Computed values

PBEsol gives AgSeO3 (P21/m) a calculated band gap of 0.71 eV.

PET-MAD-S 1.6 (machine-learned potential) gives SrMg2Se3 (Immm) a volume of 24.1 Å³ per atom.

MEAM (force field) predicts that MnFe$_{2}$Co (I4/mmm) has a volume of 11.7 Å³ per atom.

PBEsol+SOC gives Sc$_{6}$CuP$_{2}$ (P-62m) a net magnetic moment of 0.00 μB per atom.

OFR2 predicts that Ca2PdIn (P4/mmm) has a volume of 24.1 Å³ per atom.

PET-OMAD-S (machine-learned potential) gives Rh$_{2}$CuGa (Fm-3m) a formation energy of -0.38 eV per atom.

PET-OMAD-S+D3(BJ) (machine-learned potential) gives AsSeCl (R3m) a volume of 22.5 Å³ per atom.

MS0 gives ZrRhSb (F-43m) a formation energy of -1.17 eV per atom.

vdW-DF3-opt1 predicts that Pt$_{5}$InP (P4/mmm) has a formation energy of -0.44 eV per atom.

r2SCAN+rVV10 predicts that TiPtS$_{3}$Te (P3m1) has a lowest optical phonon at the zone centre (negative if imaginary) of 25.12 cm⁻¹.

PBEsol gives Ga$_{2}$AsSb (Pmn2$_{1}$) a volume of 25.5 Å³ per atom.

PBEsol gives Ti$_{3}$Cr$_{2}$Si$_{2}$C$_{7}$ (R3m) (at the lattice parameters of Ti$_{3}$Mo$_{2}$Si$_{2}$C$_{7}$) a net magnetic moment of 0.23 μB per atom.

HSE06 gives zinc nitride (Zn$_{3}$N$_{2}$) (P-3m1) (remark: without LO-TO splitting) a highest zone-center phonon frequency of 427 cm⁻¹.

MACE-MPA-0 (machine-learned potential) predicts that Ba$_{2}$Sr$_{2}$InGa$_{3}$Al$_{4}$ (I4mm) has a lowest optical phonon at the zone centre (negative if imaginary) of 58.14 cm⁻¹.

r2SCAN gives CdHgSe$_{2}$ (I-42d) a formation energy of -0.50 eV per atom.

r2SCAN gives GeHf$_{2}$SiSb$_{2}$ (P-4m2) (at the lattice parameters of GeNb$_{2}$SiSb$_{2}$) a calculated band gap of 0.00 eV.

PBEsol predicts that CuGa$_{3}$P$_{2}$Se$_{2}$ (P-4m2) has a hole mass (harmonic mean over directions) of 0.192 m_e, a shear modulus (Hill average) of 39.34 GPa, a Young's modulus (Hill average) of 100.9 GPa, an elastic constant C11 of 138.5 GPa and an elastic constant C12 of 33.74 GPa.

HSE06 predicts that Fe$_{5}$Ge (Cmmm) has a net magnetic moment of 2.42 μB per atom.

HISS predicts that ScRhPt2 (P4/mmm) (uniaxially strained by -1% along [100]) has a calculated band gap of 0.00 eV.

HSE06 predicts that WRh2Cu (Pmmm) has a bulk modulus of 266 GPa.

r2SCAN gives Ge$_{3}$Si (P-4m2) (uniaxial [001] strain of +3%, laterally clamped) a mean distance to the nearest neighbour of 2.444 Å, a shortest distance from Si to its first shell of neighbours of 2.434 Å and a longest distance from Si to its first shell of neighbours of 2.434 Å.

LDA+SOC gives Fr2NaTlF6 (Fm-3m) a bulk modulus of 47 GPa.

r2SCAN predicts that Sc$_{2}$SiGeO$_{7}$ (Cm) has a mean electronic relative permittivity of 3.448 and a long-wavelength refractive index (mean over directions) of 1.857.

r2SCAN gives TaNi$_{5}$ (Cmmm) a formation energy of -0.20 eV per atom.

HISS gives alpha-zinc diphosphide a calculated smallest direct gap of 2.610 eV. As measured, it has a smallest direct gap of 2.46 eV (optical spectra).

PBEsol gives Rb$_{2}$NaBaF$_{6}$ (Fm-3m) a formation energy of -2.66 eV per atom.

MACE-MPA-0 (machine-learned potential) gives dicobalt boride (Co$_{2}$B) (I4/mcm) ((001) in-plane biaxial strain of -0.8%) a volume of 8.5 Å³ per atom. As measured, unstrained Co2B (I4/mcm) has a volume of 8.85 Å³/atom (diffraction).

PBEsol gives WBiO$_{4}$ (Pnc2) a formation energy of -1.72 eV per atom.

PBEsol predicts that AlB$_{2}$P$_{2}$Sb (P3m1) (remark: doubtful: the gap is so narrow that the bands may be inverted) has a hole mass (harmonic mean over directions) of 0.286 m_e.

PBEsol predicts that V$_{2}$FeNi$_{9}$ (Immm) has a formation energy of -0.19 eV per atom.

GFN1-xTB (tight binding) gives SnSi$_{2}$ (I-4m2) (6 GPa) a volume of 23.5 Å³ per atom.

r2SCAN predicts that CaZn$_{2}$ (Fd-3m) has a density of 4.834 g/cm³, a mean distance to the nearest neighbour of 2.906 Å, a lattice constant a of 7.772 Å and a mean distance from the Zn site to its 6 nearest neighbours of 2.748 Å.